First-principles data

[PET-OMat-S (machine-learned potential)] C1 O3 Rb1 (R-3c), -2.4% biaxial strain in the (11-20) plane: cell volume per atom = 21 Å³/atom; vs expt.: unstrained C1 O3 Rb1 (P21/c): volume 15.37 Å³/atom (diffraction)
[DFT (r2SCAN)] Ag1 Hg2 In1 S1 Se3 (Cm): cell volume per atom = 28 Å³/atom
[PET-OMAD-S (machine-learned potential)] YAgIn5 (P4/mmm): cell volume per atom = 24 Å³/atom
[DFT (r2SCAN)] Al1 Ga1 In2 P2 Sb2 (Cm): cell volume per atom = 27 Å³/atom
[DFT (PBEsol)] Ga2 Hg1 Se2 (C2/m): cell volume per atom = 26 Å³/atom
[HSEsol] Ge2 Pb1 Si1 (C2/m), +1% uniaxial strain along [010]: cell volume per atom = 25 Å³/atom
[DFT (LDA)] Ag1 C1 O1 P1 (P2_1/m): cell volume per atom = 18 Å³/atom
[rMS-RPBEl] La2 Pt1 Zn1 (Amm2): cell volume per atom = 26 Å³/atom
[PBEsol+D3(BJ)] Al3GaP4 (Amm2): cell volume per atom = 21 Å³/atom
[DFT (PBEsol)] chalcopyrite-type LiPN2: cell volume per atom = 9 Å³/atom; vs expt.: volume 9.31 Å³/atom (diffraction)
[DFT (r2SCAN)] Sn2Ge3Se6 (C2): cell volume per atom = 25 Å³/atom
[DFT (r2SCAN)] Ca2 Ga1 In1 N2 (P4mm), at 3 GPa: cell volume per atom = 16 Å³/atom